GGA-PBE predicts that Cd2ZnTe3 (space group No. 8) (uniaxial [001] strain of +1%) has a volume of 34 Å^3/atom.
GGA-PBEsol predicts that Ca2MoFeSi2 (space group P-4m2) has a volume of 20 Å^3/atom.
PET-MAD-S 1.6 (machine-learned potential) predicts that In4GaP2As3 (space group No. 160) has a volume of 26 Å^3/atom.
In experiments on GeO2 (P42/mnm), the volume is 9.26 Å³/atom (diffraction). GGA-PBE gives α-cristobalite GeO2 a volume of 16 Å^3/atom.
GGA-PBE gives VTaC2 (space group No. 166) (+0.5% equibiaxial strain in (0001)) a volume of 10 Å^3/atom.
When unstrained CsPbBr3 (Pm-3m) is measured, the volume is 40.45 Å³/atom (diffraction). GGA-PBEsol gives α-CsPbBr3 (uniaxial [110] strain of -1.5%) a volume of 40 Å^3/atom.
rigid-ion Morse (force field) predicts that Sn3SiO8 (space group No. 148) (+3% equibiaxial strain in (10-10)) has a volume of 11 Å^3/atom.
In experiments on MgO (Fm-3m), the volume is 9.34 Å³/atom (diffraction). LDA predicts that MgO has a volume of 9 Å^3/atom.
GGA-PBE predicts that MnCu7Bi4 (space group Amm2) has a volume of 18 Å^3/atom.
GGA-PBE gives ZrNiSi2 (space group Pmn21) (-1.6% biaxial strain in the (001) plane) a volume of 14 Å^3/atom.
Experimentally, CuInO2 (R-3m) at ambient pressure has a volume of 13.60 Å³/atom (diffraction). PET-OMat-S (machine-learned potential) gives CuInO2 (space group P4mm) (at 4 GPa) a volume of 12 Å^3/atom.
PBE+U predicts that CdMn3V4O12 (space group C2/m) has a volume of 11 Å^3/atom.
PET-OMat-S+D3(BJ) (machine-learned potential) gives cubic CsGeBr3 a volume of 34 Å^3/atom.
Measurements on EuCo2Al9 (P6/mmm) at ambient pressure find a volume of 17.40 Å³/atom (293 K, diffraction). PET-OMat-S (machine-learned potential) gives EuCo2Al9 (space group No. 191) (external pressure of 5 GPa) a volume of 16 Å^3/atom.
GGA-PBEsol predicts that NaLiTe2 (space group No. 194) has a volume of 27 Å^3/atom.
PET-MAD-S 1.6 (machine-learned potential) gives Sb2S2Te (space group I4/mmm) (at 6 GPa) a volume of 23 Å^3/atom.
MACE-MPA-0 (machine-learned potential) gives Y2C2N4O (space group No. 15) (+0.5% equibiaxial strain in (001)) a volume of 13 Å^3/atom.
r²SCAN predicts that HfTi3O8 (space group Cmmm) has a volume of 10 Å^3/atom.
When LiZn (Fd-3m) is measured, the volume is 15.14 Å³/atom (diffraction). LDA predicts that LiZn (space group P4/mmm) has a volume of 13 Å^3/atom.
PET-OMat-S (machine-learned potential) predicts that Na12Au2CuAgO8 (space group No. 38) (-2% equibiaxial strain in (001)) has a volume of 18 Å^3/atom.
Experimentally, CuInSe2 (I-42d) has a volume of 24.30 Å³/atom (293 K, diffraction). PBE+D3 predicts that chalcopyrite CuInSe2 has a volume of 24 Å^3/atom.
r²SCAN predicts that TiPtSi (space group No. 216) (-0.8% equibiaxial strain in (001)) has a volume of 17 Å^3/atom.
LDA predicts that GaAlSb2 (space group No. 160) (uniaxial [0001] strain of -0.75%) has a volume of 28 Å^3/atom.
Experiment gives unstrained Cs2PtC2 (P-3m1) a volume of 28.71 Å³/atom (diffraction). PET-OMat-S (machine-learned potential) gives Cs2PtC2 (space group No. 164) (uniaxial [0001] strain of +1.5%) a volume of 30 Å^3/atom.